Calculations on LiCuAl<sub>2</sub>Se<sub>4</sub> [#82] with LC-ωPBE yield a cell volume per atom of 21.7 Å3/atom.

With r²SCAN+D3(BJ)-ATM, we obtain for Hf<sub>2</sub>GeTiO<sub>8</sub> [#35] a cell volume per atom of 11.1 Å3/atom.

Calculations on YHBr<sub>2</sub> [#194] with rVV10 yield a cell volume per atom of 22.4 Å3/atom.

Calculations on CuVO<sub>3</sub> [#63] with PBEsol yield a cell volume per atom of 13.7 Å3/atom.

Calculations on double perovskite Ba<sub>2</sub>ScTaO<sub>6</sub> with r2SCAN yield a cell volume per atom of 14.0 Å3/atom.

With PET-OMat-S (machine-learned potential), we obtain for Zr<sub>2</sub>AlSi<sub>2</sub> [#15] a cell volume per atom of 17.2 Å3/atom.

With LDA, we obtain for YInAl<sub>2</sub>N<sub>4</sub> [#82] (+3% (001) biaxial strain) a cell volume per atom of 12.9 Å3/atom.

Calculations on MgTiSe3 [R-3] with r2SCAN yield a cell volume per atom of 22.2 Å3/atom.

Calculations on PbSe [#11] (at p = 1.5 GPa) with PBEsol yield a cell volume per atom of 29.8 Å3/atom. Experiment gives PbSe (Fm-3m) at ambient pressure a volume of 28.67 Å³/atom (298 K, diffraction).

Calculations on Hf<sub>4</sub>AuGeC<sub>2</sub> [#187] with PET-OMAD-S (machine-learned potential) yield a cell volume per atom of 15.8 Å3/atom.

Calculations on In<sub>6</sub>Si<sub>5</sub> [#167] with HSE06 yield a cell volume per atom of 23.8 Å3/atom.

Calculations on SrO2 [Immm] (-2% uniaxial strain along [100]) with HSE06 yield a cell volume per atom of 15.2 Å3/atom. As measured, unstrained SrO2 (I4/mmm) has a volume of 13.76 Å³/atom (diffraction).

Calculations on Ge<sub>3</sub>Si [#156] with WC yield a cell volume per atom of 22.2 Å3/atom.

Calculations on Sr<sub>2</sub>Cd<sub>4</sub>AlInSi<sub>2</sub> [#5] (at p = 1 GPa) with PBEsol yield a cell volume per atom of 22.7 Å3/atom.

With rVV10, we obtain for In<sub>3</sub>Ga<sub>3</sub>SeS<sub>2</sub>Te<sub>3</sub> [#1] a cell volume per atom of 29.1 Å3/atom.

With r2SCAN, we obtain for Sr<sub>2</sub>CuAgF<sub>8</sub> [#69] a cell volume per atom of 14.8 Å3/atom.

With HSE06, we obtain for ScAu<sub>4</sub>Zn [#2] a cell volume per atom of 17.6 Å3/atom.

With HSE06, we obtain for zinc-blende CoN (uniaxial strain ε = -1.5% along [110]) a cell volume per atom of 9.2 Å3/atom.

With PET-OMAD-S (machine-learned potential), we obtain for W<sub>4</sub>Si<sub>3</sub>Ge<sub>5</sub> [#44] (at p = 10 GPa) a cell volume per atom of 13.7 Å3/atom.

With LDA, we obtain for NaLa2C3O9F [P-6m2] a cell volume per atom of 11.6 Å3/atom.

With HISS, we obtain for Na<sub>2</sub>CuAsSe<sub>4</sub> [#121] a cell volume per atom of 26.7 Å3/atom.

With r²SCAN+rVV10, we obtain for SrPtGa<sub>3</sub> [#107] (at p = 5 GPa) a cell volume per atom of 19.0 Å3/atom.

With HSE06, we obtain for LaNi<sub>2</sub>P<sub>2</sub> [#139] (at p = 5 GPa) a cell volume per atom of 14.6 Å3/atom. When LaNi2P2 (I4/mmm) at ambient pressure is measured, the volume is 15.47 Å³/atom (diffraction).

With TM, we obtain for Rh2LiSi2 [P4/mbm] a cell volume per atom of 13.3 Å3/atom.